HfGeS (P4/nmm)
functional: r2SCAN+rVV10
shear modulus: 91 GPa
Young's modulus: 224 GPa

TaNb₄C₄ (C2/m)
functional: r2SCAN
shear modulus: 165 GPa
Young's modulus: 407 GPa

LiRhBi2 (P-3m1)
functional: r2SCAN
shear modulus: 18 GPa
Young's modulus: 47 GPa

La₃SbN₂ (Pmmn)
functional: r2SCAN+rVV10
shear modulus: 32 GPa
Young's modulus: 84 GPa

CaSi₇N₁₀ (Pc)
functional: r2SCAN+rVV10
shear modulus: 96 GPa
Young's modulus: 241 GPa

GaGeTe (R-3m)
functional: r2SCAN+rVV10
shear modulus: 23 GPa
Young's modulus: 55 GPa

Hg₄SeS₃ (Pmn2₁)
functional: r2SCAN+rVV10
shear modulus: 13 GPa
Young's modulus: 35 GPa

LiVO₃ (P2₁/c)
functional: r2SCAN
shear modulus: 24 GPa
Young's modulus: 62 GPa

Ca6Zn2In (P-62m)
functional: r2SCAN+rVV10
shear modulus: 15 GPa
Young's modulus: 37 GPa

LaAu₂Al₃ (C2/m)
functional: r2SCAN
shear modulus: 50 GPa
Young's modulus: 130 GPa

Lu₂SiI₂ (R3̄m)
functional: r2SCAN+D4
shear modulus: 16 GPa
Young's modulus: 40 GPa

Zn₂In₂O₅ (R3m)
functional: r2SCAN
shear modulus: 48 GPa
Young's modulus: 130 GPa

Cs₄RuO₅ (C2)
functional: r2SCAN
shear modulus: 11 GPa
Young's modulus: 29 GPa

Na2Mn3O7 (P-1)
functional: r2SCAN+U
shear modulus: 34 GPa
Young's modulus: 90 GPa

beta-SiC
functional: r2SCAN
shear modulus: 203 GPa
Young's modulus: 470 GPa
observed: shear modulus = 192 GPa (zinc blende (3C, beta), quoted earlier experiment), Young's modulus = 450 GPa (polycrystal, CVD, average of commercial grades)

Y₂NiIn₈ (P4/mmm)
functional: r2SCAN
shear modulus: 30 GPa
Young's modulus: 78 GPa

HfZr₄C₅ (I4/mmm)
functional: r2SCAN
shear modulus: 176 GPa
Young's modulus: 422 GPa

full-Heusler MgPd₂Sb
functional: r2SCAN
shear modulus: 31 GPa
Young's modulus: 85 GPa

BaZn2O3 (Immm)
functional: PBEsol
shear modulus: 54 GPa
Young's modulus: 143 GPa

Mn₆RuRh (P4/mmm)
functional: r2SCAN
shear modulus: 73 GPa
Young's modulus: 184 GPa

L21 Cu₂TiIn
functional: r2SCAN
shear modulus: 53 GPa
Young's modulus: 141 GPa

W3B (Cmcm)
functional: r2SCAN
shear modulus: 139 GPa
Young's modulus: 365 GPa

MgPd (P4/mmm)
functional: r2SCAN
shear modulus: 36 GPa
Young's modulus: 96 GPa

Mo3Ni (Pm-3n)
functional: r2SCAN
shear modulus: 114 GPa
Young's modulus: 299 GPa

Ti₄AlC₃ (P6₃/mmc)
functional: r2SCAN
shear modulus: 149 GPa
Young's modulus: 352 GPa

Cu₇Zn₉ (Pm3̄m)
functional: LDA
shear modulus: 34 GPa
Young's modulus: 95 GPa

Al₂AsP (P4̄m2)
functional: r2SCAN+rVV10
shear modulus: 48 GPa
Young's modulus: 121 GPa

Ge₃Ir₂Te₃ (R3̄)
functional: r2SCAN
shear modulus: 70 GPa
Young's modulus: 172 GPa

Sc₃IrAl₃Ge₂ (P6̄2m)
functional: r2SCAN
shear modulus: 84 GPa
Young's modulus: 203 GPa

CuHg₂BSe₄ (I4̄2m)
functional: r2SCAN+rVV10
shear modulus: 20 GPa
Young's modulus: 54 GPa

Sr₂CuGa (Amm2)
functional: r2SCAN
shear modulus: 12 GPa
Young's modulus: 33 GPa

Cu₂Mn(AsO₄)₂ (P1̄)
functional: r2SCAN+U
shear modulus: 38 GPa
Young's modulus: 101 GPa